How well do first-principles methods describe C5H4N4S (Ibam)?

Volume. Experiment gives 11.29 Å³/atom (298 K, diffraction). Calculations give 10.79 Å³/atom with r²SCAN+rVV10.